{"compound": "RuNiSi", "space_group": "F4̄3m", "method": "GGA-PBEsol", "remark": "without LO-TO splitting", "highest-frequency Γ mode without LO–TO splitting [cm^-1]": 292}
{"compound": "BiScAl₂O₆", "space_group": "I4̄2m", "method": "SevenNet-l3i5+D3(BJ) (machine-learned potential)", "remark": "without LO-TO splitting", "highest-frequency Γ mode without LO–TO splitting [cm^-1]": 755}
{"compound": "NbMoC₂", "space_group": "P4/mmm", "method": "PET-MAD-S 1.6 (machine-learned potential)", "remark": "without LO-TO splitting", "highest-frequency Γ mode without LO–TO splitting [cm^-1]": 473}
{"compound": "CaMgF4", "space_group": "Cmmm", "system": "+1.2% uniaxial strain along [100]", "method": "GGA-PBE", "remark": "without LO-TO splitting", "highest-frequency Γ mode without LO–TO splitting [cm^-1]": 454}
{"compound": "TiInP₂", "space_group": "P4/mmm", "method": "SevenNet-l3i5 (machine-learned potential)", "remark": "without LO-TO splitting", "highest-frequency Γ mode without LO–TO splitting [cm^-1]": 260}
{"compound": "SiGe", "space_group": "P63/mmc", "measured": "Si0.5Ge0.5 (diamond-type random alloy, Fd-3m): highest zone-centre phonon 490 cm⁻¹ (film, 300 K, Raman scattering)", "method": "PET-OMat-S (machine-learned potential)", "remark": "without LO-TO splitting", "highest-frequency Γ mode without LO–TO splitting [cm^-1]": 459}
{"compound": "ordered Sn₀.₅Si₀.₅O₂", "space_group": "P321", "method": "rigid-ion Morse (force field)", "remark": "without LO-TO splitting", "highest-frequency Γ mode without LO–TO splitting [cm^-1]": 1046}
{"compound": "β-molybdenum digermanide", "space_group": "I4/mmm", "method": "PW91", "remark": "without LO-TO splitting", "highest-frequency Γ mode without LO–TO splitting [cm^-1]": 256}